Computed values

| formula | symmetry | case | functional | result | observed |
|---|---|---|---|---|---|
| ordered GeSe0.75S0.25 | R3m | - | hybrid DFT (HSE06) | calculated smallest direct gap 0.45 eV; calculated energy gap including spin-orbit interaction 0.44 eV | GeSe0.75S0.25 (alloy, Pnma): band gap 1.27 eV (nanostructure, diffuse reflectance) |
| Ru3SeS5 | Pmn2_1 | - | hybrid DFT (HSE06) | calculated smallest direct gap 2.00 eV; calculated energy gap including spin-orbit interaction 1.60 eV | - |
| YMnSi | P4/nmm | (001) surface | DFT (r2SCAN) | ΔE_ads of undissociated NH3 at the r²SCAN level -0.93 eV | - |
| Be15Tl2Ge15P32 | P-4 | - | r²SCANh | net spin moment 0.00 μ_B/atom | - |